DFT results

crystal & space group & theory & remark & formation enthalpy [eV/atom] & observed \\
\hline
orthorhombic ZnPt2CaSr & Imm2, orthorhombic & MS-PBEl & - & -0.75 & - \\
AuZn & I41/amd & PET-OMAD-S (machine-learned potential) & - & -0.23 & AuZn (Pm-3m): formation enthalpy -46.1 kJ/mol (298 K) \\
tetragonal GaZr2 & I4/mmm, tetragonal & BLYP & doubtful: it includes the strain energy of another functional's geometry & -0.26 & GaZr2 (I4/mcm): formation enthalpy -160.2 kJ/mol (powder, high-temperature direct synthesis calorimetry) \\
orthorhombic Rh5Sb3 & Cmmm, orthorhombic & DFT (PBEsol) & - & -0.25 & - \\
IrRuGe4 & P4/mmm & HSE06 hybrid DFT & - & -0.16 & - \\
tetragonal NbTiHfC3 & I4mm, tetragonal & SevenNet-l3i5 (machine-learned potential) & - & -0.81 & - \\
tetragonal InPd7 & I4/mmm, tetragonal & vdW-DF-C09 & doubtful: it includes the strain energy of another functional's geometry & -0.23 & - \\
tetragonal Ni3Zr5 & P4/mmm, tetragonal & PET-OMat-S (machine-learned potential) & - & -0.29 & - \\
tetragonal ordered HfCuSiAs0.5P0.5 & P4mm, tetragonal & AM05 & - & -0.69 & - \\
rhombohedral GaCu2La & R-3m, rhombohedral & AM05 & - & -0.32 & - \\
trigonal Sn2Ge9Si & P3m1, trigonal & DFT (PBEsol) & - & 0.05 & - \\
TlBiF4 & R-3m & SevenNet-l3i5 (machine-learned potential) & - & -2.27 & - \\
tetragonal PdGa6La & P4/mmm, tetragonal & DFT (PBEsol) & - & -0.56 & - \\
AlMo2TiC2 MAX phase & - & DFT-LDA & - & -0.55 & - \\
hexagonal NiRu2Mo & P-6m2, hexagonal & HSE06 hybrid DFT & - & 0.23 & - \\
monoclinic Mg2Cd4Se3STe2 & C2, monoclinic & DFT (PBEsol) & - & -0.69 & - \\